First-principles data

- tetragonal SbSO (I4/mmm, No. 139), -2% uniaxial strain along [110]: PBEsol DOS near E_F (about ±0.2 eV) 0.088 states/eV per atom, energy relative to the unstrained structure 4.235 meV atom⁻¹, uniaxial stress (tension positive) -4.057 GPa
- CdCN2 (R-3m), +1.5% biaxial strain in the (11-20) plane: PET-OMat-S (machine-learned potential) V/N 13.9 Å³/atom; vs lab value: unstrained CdCN2 (R-3m): volume 13.10 Å³/atom (diffraction)
- monoclinic Zn2Sn2S3Se (Cm, No. 8): SevenNet-l3i5 (machine-learned potential) (remark: doubtful: it relaxed to a cell whose proportions differ from the given one's by over 8%) formation energy from the elements -0.50 eV/atom
- RbZnBiF6 (P312): PBEsol V/N 19.2 Å³/atom
- Au2Cu (Immm), on the lattice of Au2Ag: PET-OMAD-S (machine-learned potential) lowest zone-centre optic mode frequency (negative when imaginary) 56.57 cm-1
- PtGe3Se4Te4 (Cm): r²SCAN-L DOS near E_F (about ±0.4 eV) 0.533 states/eV per atom
- trigonal Al3AsSb2 (P-3m1, No. 164): OFR2 DOS near E_F (about ±0.2 eV) 0.403 states/eV per atom
- MgZrZn (P4/nmm): r²SCAN formation energy from the elements -0.14 eV/atom
- triclinic RbCdAsBr3Cl3 (P1, No. 1): r²SCAN lowest zone-centre optic mode frequency (negative when imaginary) 29.14 cm-1, average high-frequency dielectric constant 3.317, directionally averaged long-wavelength refractive index 1.821
- tetragonal Ti2ZrZn3 (P4/mmm, No. 123): PBEsol (remark: without LO-TO splitting) highest optical phonon frequency at Γ 244 cm-1
- rhombohedral Cu5Sn (R32, No. 155): LDA (remark: without LO-TO splitting) highest optical phonon frequency at Γ 273 cm-1
- rhombohedral AgIO3 (R3m, No. 160): r²SCAN+D4 V/N 17.0 Å³/atom; vs lab value: AgIO3 (Pca21): volume 15.94 Å³/atom (diffraction)
- rhombohedral Cd4SSe2Te (R3m, No. 160), -1% biaxial strain in the (10-10) plane: r²SCAN (remark: without LO-TO splitting) highest optical phonon frequency at Γ 275 cm-1
- monoclinic Mg2Cd2Se3Te (Pm, No. 6): evGW@r²SCAN computed minimum direct band gap 2.582 eV
- Ba2GaTaO6 (Fm-3m): MS1 formation energy from the elements -2.83 eV/atom
- tetragonal CaSc2Au3 (P4/mmm, No. 123): HISS computed VBM–CBM gap 0.00 eV